Within GGA-PBEsol, orthorhombic CdZn2O3 (Cmc2_1) is found to have a minimum optical phonon frequency ω_min at the Γ point (imaginary modes negative) of 44.37 cm^-1, a Tr(κL)/3 at 300 K of 9.799 W/m·K and an orientation-averaged phonon thermal conductivity at 300 K for isotopically pure material of 10.28 W/m·K. rhombohedral Ba3Lu4O9 (R3) (-2.4% biaxial strain in the (10-10) plane) was studied in HSE, where its calculated bandgap energy equals 5.09 eV. Experiment gives unstrained Ba3Lu4O9 (R3) a band gap of 5.64 eV (powder, diffuse reflectance). fluorite CaF2 (started as Immm) was studied in r²SCAN, where its compression modulus equals 91 GPa. In experiments on it, the bulk modulus is 86 GPa (from measured single-crystal elastic constants). Within r²SCAN, trigonal PtSi4C4Sn (P3m1) (+0.5% biaxial strain in the (11-20) plane) is found to have a minimum optical phonon frequency ω_min at the Γ point (imaginary modes negative) of 53.75 cm^-1.